DFT results

Crystal & Space group & System & Method & Remark & Result & experimental value \\
\hline
tetragonal CaRhFeP$_2$ & No. 119 & - & MACE-MPA-0 (machine-learned potential) & - & heat of formation -0.89 eV per atom & - \\
cubic MoPt$_3$ & No. 221 & +0.75% biaxial strain in the (001) plane & DFT-PBEsol & - & atomic volume 15.2 Å³ per atom & - \\
trigonal GaBN$_2$ & No. 156 & - & MACE-MPA-0 (machine-learned potential) & - & isotropic shear modulus μ (Hill approximation) 79.24 GPa; Young's modulus (Voigt–Reuss–Hill average) 209.6 GPa; second-order elastic constant C$_{11}$ 290.3 GPa; second-order elastic constant C$_{12}$ 169.4 GPa; second-order elastic constant C$_{13}$ 95.21 GPa; second-order elastic constant C$_{33}$ 482.3 GPa & - \\
trigonal Tl$_6$OSe$_2$ & No. 164 & - & MS2 & - & direction-averaged hole mass m$_h$ (harmonic mean) 0.580 m0 & - \\
InGaAl2P2SbAs & Cm & -1% biaxial strain in the (010) plane & GFN1-xTB (tight binding) & - & atomic volume 22.6 Å³ per atom & - \\
triclinic C$_4$H$_5$N$_3$O$_2$ & No. 1 & - & r2SCAN+rVV10 & - & direction-averaged hole mass m$_h$ (harmonic mean) 1.457 m0 & - \\
monoclinic LiYBr$_4$ & No. 10 & +1% uniaxial strain along [010] & rev-vdW-DF2 & - & calculated smallest valence-to-conduction band gap at the same k-point 2.939 eV & - \\
monoclinic TaNb$_3$As$_2$Bi$_2$ & No. 8 & - & DFT-r2SCAN & - & density of states N(E) averaged over approximately E$_F$ ± 0.2 eV 0.258 states/eV per atom & - \\
Zr3Hf5Si8 & Pm & - & DFT-r2SCAN & - & atomic volume 17.2 Å³ per atom & - \\
CoGa3 & P42/mnm & - & DFT-HSE06 & - & atomic volume 15.3 Å³ per atom & volume = 15.60 Å³/atom (diffraction) \\
cubic Zr$_3$Ge & No. 223 & on the lattice of Nb3Ge & PET-OMat-S (machine-learned potential) & - & isotropic shear modulus μ (Hill approximation) 62.06 GPa; Young's modulus (Voigt–Reuss–Hill average) 167.6 GPa; second-order elastic constant C$_{11}$ 319.7 GPa; second-order elastic constant C$_{12}$ 120.8 GPa; second-order elastic constant C$_{44}$ 44.81 GPa; Poisson's ratio (Voigt–Reuss–Hill average) 0.351 & - \\
HfTiVTe6 & P3m1 & - & DFT (LDA) & - & total magnetic moment per atom 0.13 Bohr magnetons per atom & - \\
trigonal AlSiO$_3$ & No. 162 & - & DFT-r2SCAN & doubtful & electron effective mass m* 2.43 m0 & - \\
C8H26Al2N4 & P-1 & - & SevenNet-0+D3(BJ) (machine-learned potential) & - & atomic volume 8.4 Å³ per atom & - \\
rhombohedral Ti$_5$V$_2$ & No. 166 & - & PET-OMat-S (machine-learned potential) & - & softest optical mode frequency at q = 0 (negative if unstable) 64.71 1/cm & - \\
monoclinic BaSrCu$_3$O$_5$ & No. 12 & C2/m order with 80% unlike pairs & r2SCAN-L & - & density of states N(E) averaged over approximately E$_F$ ± 0.4 eV 0.271 states/eV per atom & - \\
rhombohedral Sr$_3$Nb$_2$O$_8$ & No. 166 & - & DFT-PBEsol & - & heat of formation -2.98 eV per atom & - \\
tetragonal V$_3$Ta$_5$ & No. 123 & +1% biaxial strain in the (001) plane & DFT-r2SCAN & - & density of states N(E) averaged over approximately E$_F$ ± 0.2 eV 1.579 states/eV per atom; avg. in-plane stress (+ = tension) 2.581 GPa & - \\
tetragonal Ag$_5$Pt$_2$ & No. 139 & on the lattice of Ag5Cu2 & MACE-MPA-0 (machine-learned potential) & - & isotropic shear modulus μ (Hill approximation) 38.07 GPa; Young's modulus (Voigt–Reuss–Hill average) 105.5 GPa; second-order elastic constant C$_{11}$ 191.8 GPa; second-order elastic constant C$_{12}$ 109.7 GPa; second-order elastic constant C$_{13}$ 153.7 GPa; second-order elastic constant C$_{33}$ 178.9 GPa & - \\
hexagonal CrB & No. 194 & - & MS0 & - & heat of formation 0.37 eV per atom & CrB (Cmcm): formation enthalpy = -75.3 kJ/mol (298.15 K) \\
rhombohedral NaLuAg$_2$Cl$_6$ & No. 146 & at 6 GPa & DFT (LDA) & - & calculated smallest valence-to-conduction band gap at the same k-point 2.590 eV & - \\
monoclinic C$_4$H$_8$N$_2$O$_4$ & No. 12 & +1.2% shear strain between [100] and [010] & r2SCAN+D3(BJ) & doubtful & electron effective mass m* 1.80 m0 & - \\
tetragonal ScInB$_2$N$_4$ & No. 123 & - & PET-MAD-S 1.6 (machine-learned potential) & - & second-order elastic constant C$_{44}$ 134.2 GPa; Poisson's ratio (Voigt–Reuss–Hill average) 0.248; polycrystalline longitudinal elastic wave velocity v$_l$ 8.574 km s⁻¹; aggregate shear-wave velocity V$_S$ 4.960 km s⁻¹; Debye temperature Θ$_D$ from the average sound velocity 768.9 K & - \\
orthorhombic Cs$_2$Ag$_2$HfS$_4$ & No. 21 & - & r2SCANh & - & calculated smallest valence-to-conduction band gap at the same k-point 3.625 eV & - \\